First-principles data

In the lab, CuFeO2 (R-3m) shows a saturation moment per atom of 1.25 μB (delafossite, rhombohedral, powder, in a saturating field, 8 K, pulsed-field magnetization). When 3R-cuprous ferrite is calculated with PBE+U, the magnetic moment is 0.00 μ_B/atom. When YOs4B4 (space group P42/nmc) is calculated with r2SCAN, the magnetic moment is 0.00 μ_B/atom. When HgFeO3 (space group R-3c) is calculated with r2SCAN, the magnetic moment is 0.80 μ_B/atom. We ran r2SCAN+U on Ba2CoFeO6 (space group C2/m) and found that its magnetic moment is 0.50 μ_B/atom. We ran r2SCAN on Cs2MgAs2 (space group P3121) and found that its magnetic moment is 0.00 μ_B/atom. We ran r2SCAN on BaBOF3 (space group Ama2) and found that its magnetic moment is 0.00 μ_B/atom. We ran r2SCAN+rVV10 on KMnO2 (space group I-42d) and found that its magnetic moment is 0.00 μ_B/atom. We ran r2SCAN on CsPbSn (space group C2) and found that its magnetic moment is 0.00 μ_B/atom. When Ta5Ge4 (space group I4/m) is calculated with r2SCAN, the magnetic moment is 0.00 μ_B/atom. When AgScTe2 (space group P3m1) is calculated with HSE06, the magnetic moment is 0.00 μ_B/atom. We ran r2SCAN+U on Cr2F5 (space group Cmmm) and found that its magnetic moment is 0.00 μ_B/atom. We ran HSE06 on ScAl3O6 (space group R3) and found that its magnetic moment is 0.00 μ_B/atom. We ran r2SCAN+rVV10 on Na2AgSb (space group F-43m) and found that its magnetic moment is 0.00 μ_B/atom. When KBaFe4P4 (space group Cmmm) is calculated with r2SCAN, the magnetic moment is 0.00 μ_B/atom. We ran r2SCAN+U on Tl2CuCoCl6 (space group Cmc21) and found that its magnetic moment is 0.00 μ_B/atom. We ran r2SCAN on VNiAs (space group P-62m) and found that its magnetic moment is 0.00 μ_B/atom.